Simulation summary

PbSiCS in R3m, sheet, 2 layers; r²SCAN; calculated energy band gap 0.5 eV
α-quartz GeO2(0001), film 9.5 angstroms in thickness; GGA-PBEsol; calculated energy band gap 3.3 eV [expt.: bulk GeO2 (hexagonal, quartz type, P3121): band gap = 6.6 eV]
ordered ZnS0.5Se0.5(11-20) in P3m1, film 7.8 angstroms in thickness; GGA-PBEsol; calculated energy band gap 2.4 eV
B1 KH; B3LYP; calculated energy band gap 5.0 eV
Al1 As1 In4 P4 in Cm; B3LYP; calculated energy band gap 1.8 eV
rock-salt InP in Fm-3m; LDA (VWN); calculated energy band gap 0.0 eV [expt.: InP (zincblende, F-43m): band gap = 1.34 eV (298 K, direct)]
Si2 W1, slab model of the (001) surface, approximately 12 Å thick; PBE+SOC; calculated energy band gap 0.0 eV
Cd1 Mg1 S1 Te1(11-20) in P3m1, film 4.3 angstroms in thickness; GLLB-SC; calculated energy band gap 4.8 eV
Mo1 S3 Se3 W2 in Cm, 2D form, 2 monolayers; PBE+D3(BJ); calculated energy band gap 1.2 eV
N1 Zr1(11-20) in P6_3/mmc, film 11.1 angstroms in thickness; r²SCAN; calculated energy band gap 0.0 eV [expt.: bulk N1 Zr1 (NaCl type, Fm-3m): band gap = 0 eV (a metal, no gap)]
rutile MgF2 in P42/mnm, (001) surface, 6.0 Å film; HSE06@PBE; calculated energy band gap 8.4 eV [expt.: bulk MgF2 (P42/mnm): band gap = 12.0 eV]
beta-Li3PO4 in Pmn21; HSE06@PBE; calculated energy band gap 7.7 eV [expt.: Li3PO4 (Pnma): optical gap = 8.37 eV (single crystal, 78 K, optical absorption edge at K = 100 cm-1)]
Hf2 O5 S1 Sn1, 2D form; GGA-PBE; calculated energy band gap 1.3 eV
MgZnSe2 in Cm; HSE06@PBE; calculated energy band gap 2.6 eV
zinc-blende Si0.5Ge0.5; r²SCAN; calculated energy band gap 0.8 eV [expt.: Si0.5Ge0.5 (alloy, amorphous): optical gap = 1.43 eV (film, hydrogenated a-Si,Ge:H, about 50 at.% Ge, magnetron sputtered, Tauc plot)]
Li3 Sb1(110) in Fm-3m, film 9.2 angstroms in thickness; HSE06@PBE; calculated energy band gap 1.4 eV [expt.: bulk Li3 Sb1 (β, Fm-3m): band gap = 1.25 eV]
MnP-type NiSi; SCAN; calculated energy band gap 0.0 eV [expt.: band gap = 0 eV (metallic, no gap)]
Bi1 Sb1 Te3 in C2/m; PBEsol+D3 (remark: doubtful: the gap is so narrow that the bands may be crossed or inverted); calculated energy band gap 0.1 eV
Ag1 Ta1(001) in P4/nmm, film 6.0 angstroms in thickness; GGA-PBEsol; calculated energy band gap 0.0 eV
O2 Si1(010) in Cc, film 8.8 angstroms in thickness; HSE06@PBE; calculated energy band gap 3.5 eV [expt.: bulk O2 Si1 (amorphous): band gap = 8.9 eV (approximate)]
Ga1 Sb1, slab model of the (110) surface, approximately 9 Å thick; HSE06@PBE; calculated energy band gap 0.9 eV
Rh3CoNi2 in R32; LDA (VWN); calculated energy band gap 0.0 eV
ordered Zr0.5Hf0.5O2 in I-4m2; HSE06@PBE; calculated energy band gap 6.0 eV
HfZrS4 in Pc; HSE03; calculated energy band gap 1.6 eV
ZB GaAs; HSE; calculated energy band gap 1.3 eV [expt.: band gap = 1.43 eV (zincblende)]
CaI2 in Pnnm; HSE06@PBE; calculated energy band gap 4.7 eV [expt.: CaI2 (P-3m1): band gap = 6.0 eV]
diaspore (HAlO2) in Pnma; PBE+D4; calculated energy band gap 5.6 eV
I2 Nb1 O1 in C2, 2D form, 2 monolayers; HSE06@PBE; calculated energy band gap 1.6 eV [expt.: I2 Nb1 O1 (C2): optical gap = 1.74 eV (nanostructure, 100 nm, optical absorption)]
SnCSi4 in P1; HSE03; calculated energy band gap 0.4 eV
NaBiS2 in R-3m; HSE; calculated energy band gap 2.1 eV [expt.: NaBiS2 (alloy, Fm-3m): band gap = 1.4 eV (nanostructure, optical absorption)]
Al1 Ga2 In9 Se9 Te3 in P31m; PBE0; calculated energy band gap 1.8 eV
tetragonal rutile SnO2(001), film 8.0 angstroms in thickness; PBE+D3(BJ); calculated energy band gap 0.5 eV [expt.: bulk SnO2 (rutile, P42/mnm): band gap = 3.8 eV (powder, UV-vis-NIR diffuse reflectance)]